Within MACE-MPA-0 (machine-learned potential), As5In6P (space group Cm) is found to have a G_H of 21.82 GPa, a VRH-averaged elastic modulus E of 57.86 GPa, a Hill-averaged Poisson ratio of 0.326, an empirical-model Hv of 3.295 GPa, a v_L (polycrystal) of 4.032 km/s and a transverse sound velocity v_t of the polycrystalline aggregate of 2.049 km/s.
Within PBE, ZnFeO2 (space group P4/mmm) is found to have a N(E_F) of 0.607 states/eV per atom, an avg. Fermi velocity v_F of 2.118 10⁵ m/s, a spin polarization P close to the Fermi level of -96.54 % and a largest atomic spin magnetic moment of 3.570 μB.
Gd2SnGe6 (space group C2/m) was studied in PBE+U, where its mean atomic volume equals 22.8 Å³ per atom.
N3Sc2Y (space group P-3m1) (+0.8% uniaxial deformation along [1-100]) was studied in PET-OMAD-S+D3(BJ) (machine-learned potential), where its E_strained − E_unstrained equals 0.834 meV atom⁻¹ and its σ_uniaxial (tensile > 0) equals 2.803 GPa.
As measured, In0.5Ga0.5N (alloy, wurtzite, P63mc) has a band gap of 1.75 eV (film, 295 K, optical absorption). ordered In0.5Ga0.5N (space group R3m) was studied in SCAN, where its calculated E_g^dir equals 0.322 eV.
Within optB88-vdW, 1T-MoTe2 (under 1 GPa) is found to have a D(E) averaged from about 0.2 eV below to about 0.2 eV above E_F of 0.388 states/eV per atom and an avg. Fermi velocity v_F of 3.350 10⁵ m/s.
Fe2Ta (space group Fd-3m) was studied in MACE-MPA-0 (machine-learned potential), where its v_L (polycrystal) equals 4.776 km/s, its transverse sound velocity v_t of the polycrystalline aggregate equals 2.239 km/s and its Debye characteristic temperature from elastic data equals 317.4 K.
Within r²SCAN, IMgPZn (space group P3m1) (under 4 GPa) is found to have a CBM effective mass of 0.22 mₑ.
ScLuF6 (space group P2/m) was studied in PBEsol, where its Debye characteristic temperature from elastic data equals 402.0 K.
BGaNP (space group P3m1) was studied in PBEsol (remark: without LO-TO splitting), where its maximum zone-center phonon frequency (no LO-TO splitting) equals 884 cm-1.
GeO5W (space group Pm) (in the unit cell of SnWO5) was studied in RPBE, where its calculated bandgap energy equals 0.00 eV.
In experiments on unstrained BCo2 (I4/mcm), the volume is 8.85 Å³/atom (diffraction). BCo2 (space group I4/mcm) (biaxially strained by +1.5% in the (001) plane) was studied in PBE, where its mean atomic volume equals 8.8 Å³ per atom.
Experimentally, HfO3Sr (Pm-3m) has a = 4.08 Å (perovskite, cubic perovskite cell). Experimentally, HfO3Sr (perovskite) has a density of 7.74 g/cm³ (from unit-cell volume). cubic perovskite HfO3Sr was studied in PBE, where its mass density equals 7.358 g/cc, its mean nearest-neighbor separation equals 2.241 Å, its unit cell dimension a equals 4.139 Å and its average distance from the Hf site to its 6 nearest neighbors equals 2.069 Å.
Within PBE, ordered Sc0.25Ga0.25Al0.5N (space group Pm) (biaxially strained by -1.6% in the (001) plane) is found to have an E_strained − E_unstrained of 5.852 meV atom⁻¹ and a mean in-plane stress σ_∥ (positive = tensile) of -4.871 GPa.
Pt2S6Sn (space group P-31m) (biaxially strained by -1% in the (0001) plane) was studied in PBE+D3(BJ), where its calculated E_g^dir equals 1.131 eV.
AlGa2LuO6 (space group R3) was studied in MACE-MPA-0 (machine-learned potential), where its mean atomic volume equals 10.5 Å³ per atom.
Hf8C3N3 (space group C2/m) (-1% biaxial strain in the (001) plane) was studied in optB88-vdW, where its calculated bandgap energy equals 0.00 eV.
Zn2SnSiO6 (space group R3) was studied in PBE, where its calculated bandgap energy equals 2.10 eV.
Experimentally, Ge (Fd-3m) has a highest zone-centre phonon of 301 cm⁻¹ (diamond type, Raman scattering). diamond-cubic Ge (space group Fd-3m) was studied in PBE (remark: without LO-TO splitting), where its maximum zone-center phonon frequency (no LO-TO splitting) equals 274 cm-1.
Within MACE-MPA-0 (machine-learned potential), HfNbO8Zr2 (space group P-4m2) (+2% uniaxial deformation along [100]) is found to have an E_strained − E_unstrained of 2.373 meV atom⁻¹ and a σ_uniaxial (tensile > 0) of 3.302 GPa.
Within LAK, cubic AlLaO3 (space group Pm-3m) (biaxially strained by +1% in the (001) plane) is found to have an E_strained − E_unstrained of 2.135 meV atom⁻¹ and a mean in-plane stress σ_∥ (positive = tensile) of 3.667 GPa.
γ′-CFe4 was studied in PET-OMat-S (machine-learned potential), where its lowest optical phonon frequency at Γ (imaginary shown as negative) equals 138.6 cm-1.
ordered Ta0.5Nb0.5N (space group Imm2) was studied in PBE, where its longest Nb bond length in the first coordination shell equals 2.235 Å.
Within PBE, ordered Zr0.5Hf0.5SnO4 (space group I-4) (in the unit cell of ZrSn2GeO8) is found to have a mean nearest-neighbor separation of 2.011 Å and an average distance from the Hf site to its 4 nearest neighbors of 2.104 Å.
Within MACE-MPA-0 (machine-learned potential), ordered AgGa0.5Al0.5O2 (space group P-3m1) is found to have an elastic stiffness c44 of 29.23 GPa and a Hill-averaged Poisson ratio of 0.317.
Within PBE, ordered Ge0.25Si0.75O2 (space group C2/m) (biaxially strained by +0.5% in the (100) plane) is found to have a unit cell dimension a of 8.536 Å, a cell length b of 5.527 Å, a lattice constant c of 4.321 Å, a mass density of 4.642 g/cc, a mean nearest-neighbor separation of 1.793 Å and a minimum first-shell distance around O of 1.776 Å.
α-Bi2O3 (space group P21/c) (biaxially strained by -1.5% in the (010) plane) was studied in AM05, where its hole eff. mass (directional harmonic avg.) equals 1.195 mₑ.
Within MS2, ordered CuAl0.5Ga0.5S2 (space group I-4) is found to have a calculated E_g^dir of 1.565 eV.
Within SevenNet-l3i5 (machine-learned potential), TiNb2N3 (space group C2/m) is found to have a compression modulus of 266 GPa.
Measurements on unstrained CuAlGeSe4 (tetragonal) find a band gap of 2.34 eV. Within GLLB-SC, CuAlGeSe4 (space group I-4) (+2% biaxial strain in the (100) plane) is found to have a calculated bandgap energy of 1.76 eV.
Within PBE, ordered Sc0.375Al0.625N (space group Cm) (remark: doubtful: it includes the strain energy of another functional's geometry) is found to have an E_form of -1.59 eV/atom.
Within RPBE, O3SiZn (space group Imm2) (initial symmetry: Cm (No. 8)) (remark: doubtful: it includes the strain energy of another functional's geometry) is found to have a relative energy E_rel (reference: Imm2 structure) of -0.020 meV atom⁻¹.